compound & space group & system & method & remark & result & experiment \\
\hline
GeSb4Te4 & P-3m1 & Bi substituting for Sb (6-fold site), 1 in 16 & PBE & - & substitutional energy -0.23 eV & - \\
thortveitite-type cadmium pyroarsenate & - & - & PBE & - & cell parameter a 7.114 Å; unit cell dimension b 9.216 Å; c-axis lattice parameter 4.951 Å; D$_{calc}$ 5.095 g/cm³; average nearest-neighbor distance 1.815 Å; β (conventional cell) 102.2 ° & a = 6.945, b = 9.037, c = 4.853 Å (X-ray diffraction, on the paper's own axes) \\
BiSb3S2Te4 & Cm & neutral Te vacancy (site 4 of 4), 30-atom cell, from the pure elements & r2SCAN+D4 & doubtful: it includes the strain energy of another functional's geometry & defect formation enthalpy ΔH$_{f}$ 1.36 eV & - \\
Cs$_{2}$ZnS$_{2}$O$_{6}$ & R$\bar{3}$m, #166 & - & PBEsol & doubtful & m$_{h}$* (harmonic average over directions) 5.061 m_0 & - \\
CrMoCN & P3m1, #156 & - & r2SCAN & doubtful & average DOS within approximately ±0.2 eV of the Fermi level 0.503 states/eV per atom; mean magnitude of the group velocity on the Fermi surface 4.059 10⁵ m/s & - \\
Hf$_{4}$ZrSe$_{10}$ & C2/m, #12 & nanosheet, 2-layer stack & LDA & - & calculated VBM–CBM gap 0.36 eV & - \\
Ta$_{2}$BP & - & (11$\bar{2}$0)-oriented film, with a thickness of about 8 Å, orientation given in the ordered crystal's own axes & revPBE & - & calculated VBM–CBM gap 0.00 eV & - \\
CoNiRu(010) surface & Imm2, #44 & thickness t = 7.1 Å & PBEsol & - & work function φ 5.17 eV & - \\
calcium sulfide & I4/mmm, #139 & $\mathrm{H_{i}}^{0}$ center, -1.5% biaxial (001) strain, 32-atom supercell, Ca-rich conditions & PBEsol & doubtful: it includes the strain energy of another functional's geometry & defect formation enthalpy ΔH$_{f}$ 1.85 eV & - \\
Ni3AgZn4 & Cmmm & (010) surface, 12.0 Å film & LDA & - & average DOS within approximately ±0.2 eV of the Fermi level 0.423 states/eV per atom & - \\
SiGe(001) surface & Pnma, #62 & H-terminated 3.4 Å slab & rev-vdW-DF2 & - & ionisation energy 4.96 eV & - \\
Sn$_{2}$Si$_{3}$ & R3m, #160 & $\mathrm{V_{Si}}^{0}$ center (site 2 of 6), 30-atom simulation cell & PBEsol & - & average DOS within approximately ±0.4 eV of the Fermi level 0.212 states/eV per atom & - \\
MnPtSb(110) surface & F$\bar{4}$3m, #216 & thickness t = 6.5 Å & PBE & - & magnetic moment per atom 1.34 μB/atom & - \\
BaNCSCl(010) surface & P2$_{1}$/m, #11 & thickness t = 4.6 Å & RPBE & - & calculated lowest direct bandgap 4.270 eV & - \\
VS2 & P63/mmc & sheet, 1 layer & PBE+D3(BJ) & - & work function φ 5.90 eV & - \\
LaCu2InO4 & C2/m & (010) surface, 7.3 Å film & LDA & - & ionisation energy 4.68 eV & - \\
W$_{3}$MoSe$_{4}$Te$_{4}$ & Cm, #8 & - & r2SCAN+rVV10 & doubtful: it includes the strain energy of another functional's geometry & E$_{form}$ -0.36 eV atom⁻¹ & - \\
CrMnTe$_{2}$ & P$\bar{3}$m1, #164 & - & PBEsol & - & cell parameter a 4.086 Å; c-axis lattice parameter 5.799 Å; D$_{calc}$ 7.171 g/cm³; average nearest-neighbor distance 2.761 Å; minimum atomic pair distance r$_{min}$ 2.752 Å & - \\
Sn$_{3}$PtSe$_{8}$ & P2/m, #10 & $\mathrm{Pt_{i}}^{0}$ center, 24-atom simulation cell & PBEsol0 & - & calculated maximum gap around the Fermi energy 1.180 eV; calculated energy gap between occupied and unoccupied states 1.180 eV & - \\
CdHg$_{3}$Te$_{4}$ & Pm$\bar{3}$m, #221 & - & LDA & - & bulk elastic modulus 65 GPa & - \\
GaAlAsSb & P3m1, #156 & - & PET-OMat-S (machine-learned potential) & - & cell volume per atom 26.7 A^3/atom & - \\
Sn$_{3}$Si$_{15}$Ge$_{16}$Sb$_{2}$ & Cm, #8 & intermediate pair configuration & SevenNet-0 (machine-learned potential) & - & pair interaction energy (negative = attractive) -0.007 eV & - \\
MoRuN$_{2}$ & P6$_{3}$/mmc, #194 & $\mathrm{V_{N}}^{0}$ center, 32 atoms per supercell, pure elements as reference & rSCAN & doubtful: it includes the strain energy of another functional's geometry & defect formation enthalpy ΔH$_{f}$ -0.01 eV & - \\
fluorite-type lead fluoride & - & - & MS2 & - & cell volume per atom 16.7 A^3/atom & volume = 17.38 Å³/atom (diffraction) \\